Simulation summary

We ran r²SCAN+rVV10 on ZnCu3Po4 in I-42m, No. 121 and found that its cell volume per atom is 28 Å³/atom.
When AlZnY2SiAsO2 in R3m, No. 160 is calculated with r²SCAN+rVV10, the cell volume per atom is 17 Å³/atom.
We ran DFT-r2SCAN on Pd3Li2 in R-3m, No. 166 and found that its cell volume per atom is 14 Å³/atom.
We ran DFT-r2SCAN on Pt6RhMg4Si6 in Im-3m, No. 229 and found that its cell volume per atom is 15 Å³/atom.
When AuIrDy2 in Fm-3m, No. 225 is calculated with DFT-r2SCAN, the cell volume per atom is 21 Å³/atom.
We ran r²SCAN+U on MnTcO3 in Pnma and found that its cell volume per atom is 11 Å³/atom.
We ran DFT-r2SCAN on 2H-GaCuO2 in P63/mmc, No. 194 and found that its cell volume per atom is 11 Å³/atom. Experimentally, GaCuO2 (R-3m) has a volume of 11.32 Å³/atom (diffraction).
We ran r²SCAN+rVV10 on Ta10Sb5As2Te in Pm, No. 6 and found that its cell volume per atom is 20 Å³/atom.